According to r2SCAN, LaMnSi₂ (space group Cmcm) has a largest atomic moment of 3.50 μB, a magnetisation of 0.00 T, a size of the spin polarisation at Fermi level of 0.0 % and a lead of parallel spins over the best other order of -81 meV per magnetic atom. In the lab, LaMnSi2 (Cmcm) shows an ordered moment of 2.07 μB (TbFeSi2 type, for Mn, neutron diffraction) and a net moment of 0.45 μB/atom (extrapolated to infinite field, at 4.2 K, by magnetic measurements, on a polycrystal). At the HSE06 level, Rb₂Te (space group Fddd) shows a calculated band gap of 1.9 eV. When Rb2Te (phase not stated) is measured, the band gap is 3.3 eV.